{"compound": "fluorite CaF2", "measured": "bulk modulus = 86 GPa (fluorite, equation of state)", "method": "B3LYP", "bulk modulus K [GPa]": 82}
{"compound": "chalcopyrite AlAgSe2", "space_group": "I-42d", "measured": "volume = 23.83 Å³/atom (diffraction)", "method": "vdW-DF-cx", "V/N [Å3/atom]": 24.3}
{"compound": "PrPt2", "space_group": "Fd-3m", "measured": "a = 7.711 Å (MgCu2 type)", "method": "HSE", "length of lattice vector a [Å]": 7.771}
{"compound": "EuKGeS4", "space_group": "P21", "method": "r²SCAN+rVV10", "remark": "the same as without the splitting, since it is a metal in r²SCAN+rVV10", "highest vibrational frequency at Γ including longitudinal-transverse optical splitting [1/cm]": 408}